Computed values

compound & symmetry & system & theory & result & experimental value \\
\hline
orthorhombic NiGe & Pnma & (100) surface, 5.4 Å film & PBE & DOS within ~0.2 eV of EF 0.677 states/eV per atom & - \\
Ga2Al2N3As & Cm & (010) surface, 5.1 Å film & SevenNet-0 (machine-learned potential) & surface energy 0.53 J/m^2 & - \\
WS2 & P63/mmc & sheet, 2 layers & RPBE & valence band maximum below the vacuum level 5.05 eV & WS2 (R3m): ionisation energy 5.74 eV (film, 1 layer) \\
marcasite-type NiSb2(010) slab & - & 9.4-Å-thick slab & PBEsol & DOS within ~0.2 eV of EF 0.531 states/eV per atom & - \\